{"compound": "MgO", "space_group": "Fm-3m, cubic", "system": "+2% [001] uniaxial strain, lateral dimensions fixed", "method": "DFT-HSE06", "calculated direct gap Eg,dir [eV]": 6.342, "measured": "unstrained MgO (cubic, Fm-3m): band gap = 7.5 eV"}
{"compound": "wurtzite BeO", "system": "-1.5% biaxial strain parallel to (11-20)", "method": "DFT (LDA)", "calculated direct gap Eg,dir [eV]": 7.916, "measured": "unstrained BeO (wurtzite, P63mc): band gap = 10.6 eV"}
{"compound": "hexagonal ZnTe", "space_group": "P6_3mc, hexagonal", "system": "+1.12% [0001]/[1-100] shear strain", "method": "evGW0@r2SCAN", "calculated direct gap Eg,dir [eV]": 2.602, "measured": "ZnTe (P63mc): band gap = 2.3 eV (nanostructure, micro-photoluminescence of single nanowires at room temperature)"}
{"compound": "CaRbSbCl6", "space_group": "P312, trigonal", "method": "optB86b-vdW", "calculated direct gap Eg,dir [eV]": 3.448}
{"compound": "Cd3S2Se", "space_group": "R3m, rhombohedral", "method": "HLE16", "calculated direct gap Eg,dir [eV]": 2.066}
{"compound": "CdLiCsO2", "space_group": "P3m1, trigonal", "method": "DFT-PBEsol", "calculated direct gap Eg,dir [eV]": 1.411}
{"compound": "HgCdSe2", "space_group": "I-42d, tetragonal", "method": "DFT-HSE06", "calculated direct gap Eg,dir [eV]": 0.646}
{"compound": "Ga3InO6", "space_group": "R-3, rhombohedral", "method": "DFT-r2SCAN", "calculated direct gap Eg,dir [eV]": 3.089, "measured": "In0.5Ga1.5O3 (alloy, monoclinic beta-Ga2O3 type (dominant), C2/m): band gap = 4.55 eV (film)"}
{"compound": "GeSi2", "space_group": "Imma, orthorhombic", "system": "-3% biaxial strain parallel to (001)", "method": "HSEsol", "calculated direct gap Eg,dir [eV]": 1.466}
{"compound": "La2Ba2O2S3", "space_group": "C2/m, monoclinic", "system": "in the unit cell of Sr2La2O2S3", "method": "DFT-r2SCAN", "calculated direct gap Eg,dir [eV]": 2.644}
{"compound": "Sc2S3", "space_group": "Immm", "method": "revPBE0", "calculated direct gap Eg,dir [eV]": 3.468, "measured": "Sc2S3 (Fddd): band gap = 2.8 eV"}
{"compound": "Cs2CaI4", "space_group": "I4/mmm", "method": "DFT-r2SCAN", "calculated direct gap Eg,dir [eV]": 4.346}
{"compound": "Sc2AlN3", "space_group": "P-3m1", "system": "+0.8% biaxial strain in the (0001) plane", "method": "GLLB-SC", "calculated direct gap Eg,dir [eV]": 3.145}
{"compound": "BiAuKCs", "space_group": "Ama2, orthorhombic", "method": "GAM", "calculated direct gap Eg,dir [eV]": 0.790}
{"compound": "Hg4MgSe4Te", "space_group": "I-4m2, tetragonal", "system": "+3.6% biaxial strain parallel to (001)", "method": "DFT-HSE06", "calculated direct gap Eg,dir [eV]": 0.254}
{"compound": "Ga2CaP2O7", "space_group": "R32, rhombohedral", "method": "GW (G₀W₀@r2SCAN)", "calculated direct gap Eg,dir [eV]": 6.236}
{"compound": "ZnCd2Mg2Te5", "space_group": "R3m, rhombohedral", "method": "HISS+SOC", "calculated direct gap Eg,dir [eV]": 1.963}
{"compound": "BaSrO4", "space_group": "Cmmm", "system": "+1% biaxial strain in the (100) plane", "method": "DFT-HSE06", "calculated direct gap Eg,dir [eV]": 4.238}
{"compound": "marcasite-type FeSe2", "method": "TPSSh", "calculated direct gap Eg,dir [eV]": 1.873}
{"compound": "HgMgGe2As4", "space_group": "I-4, tetragonal", "system": "+2.4% [001] uniaxial strain, lateral dimensions fixed", "method": "r2SCANh", "calculated direct gap Eg,dir [eV]": 0.691, "energy difference ΔE with respect to the unstrained lattice [meV per atom]": 3.660, "uniaxial stress σ (positive in tension) [GPa]": 1.957}
{"compound": "NaSrInF6", "space_group": "P312", "system": "at 7.5 GPa", "method": "DFT-r2SCAN", "calculated direct gap Eg,dir [eV]": 6.696}
{"compound": "chalcostibite CuSbS2", "system": "at 8 gigapascals", "method": "DFT (LDA)", "calculated direct gap Eg,dir [eV]": 0.987, "measured": "CuSbS2 (Pnma) at ambient pressure: smallest direct gap = 1.6 eV (300 K, optical absorption)"}
{"compound": "SnSi4C5", "space_group": "P3m1, trigonal", "method": "TPSSh", "calculated direct gap Eg,dir [eV]": 2.815}
{"compound": "RbMgRhCl6", "space_group": "P312", "method": "GW (G₀W₀@HSE06)", "calculated direct gap Eg,dir [eV]": 5.088}
{"compound": "In2CdGeN4", "space_group": "I-42m, tetragonal", "method": "DFT-HSE06", "calculated direct gap Eg,dir [eV]": 1.234, "directional harmonic mean hole mass ⟨1/mh*⟩⁻¹ [m0]": 0.301}
{"compound": "AlCuSe2", "space_group": "P4_2/m, tetragonal", "system": "+2.25% biaxial strain parallel to (001)", "method": "WC", "calculated direct gap Eg,dir [eV]": 2.740, "measured": "unstrained AlCuSe2 (chalcopyrite, I-42d): band gap = 2.71 eV"}
{"compound": "Al2GaAs3", "space_group": "P31m, trigonal", "system": "in the unit cell of GaAl2P3", "method": "DFT-PBEsol", "calculated direct gap Eg,dir [eV]": 1.541}
{"compound": "Al2Cs2P2S", "space_group": "C2/m, monoclinic", "system": "-1% biaxial strain parallel to (001)", "method": "HSE12s+SOC", "calculated direct gap Eg,dir [eV]": 2.763, "energy difference ΔE with respect to the unstrained lattice [meV per atom]": 1.491, "mean in-plane normal stress in the tension-positive convention [GPa]": -0.871}
{"compound": "SrLiSb", "space_group": "P-6m2", "method": "evGW0@r2SCAN", "calculated direct gap Eg,dir [eV]": 1.974}
{"compound": "Ag2HgSnSe4", "space_group": "I-42m", "method": "DFT-HSE06", "calculated direct gap Eg,dir [eV]": 0.410, "directional harmonic mean hole mass ⟨1/mh*⟩⁻¹ [m0]": 0.144}
{"compound": "Ga2BAs2Sb", "space_group": "Imm2, orthorhombic", "method": "evGW@r2SCAN", "calculated direct gap Eg,dir [eV]": 2.004}
{"compound": "ZrGeO4", "space_group": "Cmmm", "system": "+1.5% biaxial strain in the (001) plane", "method": "DFT-HSE06", "calculated direct gap Eg,dir [eV]": 3.013}